DFT results

Compound	Space group	System	Functional	Average volume per atom [A^3/atom]	observed
r-boron nitride	R3m	-1.5% uniaxial strain along [11-20]	r²SCAN+rVV10	8.6	unstrained BN (F-43m): volume 5.91 Å³/atom (diffraction)
tetragonal Co2Pt3Cu intermetallic	P4/mmm	-	EAM (force field)	12.9	-
Sn7Si	P-43m	-	GFN1-xTB (tight binding)	32.5	-
orthorhombic HgZn2SeTe2	Imm2	-0.5% uniaxial strain along [010]	HISS	28.4	-